Simulation summary

According to r²SCAN, Zn2Be2Te3S (Pm, no. 6) has a static permittivity of 10.1.

At the optB88-vdW level, AuPS2 (Pm, no. 6) shows a volume of 22.6 Å³ per atom.

At the MS2 level, CrAg3Se4 (P-43m) shows a density of states within about 0.2 eV of the Fermi level of 0.601 states/eV per atom, a spin polarisation near the Fermi level of 35.17 % and a largest spin moment on one atom of 1.984 μB.

At the PET-MAD-S 1.6+D3(BJ) (machine-learned potential) level, ZnAt2 (C2/c, no. 15) shows a highest zone-centre vibration of the computed cell of 179.3 cm⁻¹.

At the GGA-PBEsol level, SrLaS2F (P4/nmm) (remark: doubtful: the cell is unstable against strain in DFT) shows an elastic constant C11 of 110.3 GPa, an elastic constant C12 of 39.38 GPa, an elastic constant C13 of 38.93 GPa, an elastic constant C33 of 83.38 GPa and an elastic constant C44 of -15.54 GPa.

At the LDA level, MgS (magnesium sulfide) (R3m, no. 160) shows a volume of 22.4 Å³ per atom. When MgS (Fm-3m) is measured, the volume is 17.61 Å³/atom (diffraction).

According to HSE06, V3Al (P4/mmm) has a lowest optical phonon at the zone centre (negative if imaginary) of 172.1 cm⁻¹.

At the SCAN+rVV10 level, CaNaRb2F6 (Fm-3m, no. 225) (at 12 GPa) (remark: doubtful: a missing or small moment may come from starting with too little spin, or none) shows a density of states within about 0.2 eV of the Fermi level of 1.718 states/eV per atom.

According to GGA-PBEsol, Ti3Pt4 (I4/mmm) (+0.8% uniaxial strain along [100]) has a lowest optical phonon at the zone centre (negative if imaginary) of 64.44 cm⁻¹.

At the GGA-PBEsol level, BaSrCuZn (R3m) shows a volume of 33.3 Å³ per atom.

According to r²SCAN, MgBa3N2O (P4/mmm, no. 123) has an energy of formation of -1.14 eV per atom.

According to r2SCAN+SOC, Al2In2SbAs3 (Cm, no. 8) has a volume of 27.0 Å³ per atom.

At the PET-OMat-S (machine-learned potential) level, Ga2AgNi2 (P-3m1, no. 164) shows a lowest optical phonon at the zone centre (negative if imaginary) of 103.2 cm⁻¹.

At the GGA-PBEsol level, CoNi3Nb2 (R-3m, no. 166) shows a density of states within about 0.2 eV of the Fermi level of 1.547 states/eV per atom.

At the HSE06 level, GaNiMo2 (F-43m, no. 216) (on the lattice of Fe2NiGa) shows a net moment of 0.25 μB per atom.

At the MACE-MPA-0+D3(BJ) (machine-learned potential) level, α-vanadium pentoxide (Pmmn, no. 59) (+3% biaxial strain in the (100) plane) shows a volume of 13.6 Å³ per atom. In experiments on unstrained V2O5 (Pmmn), the volume is 12.91 Å³/atom (diffraction).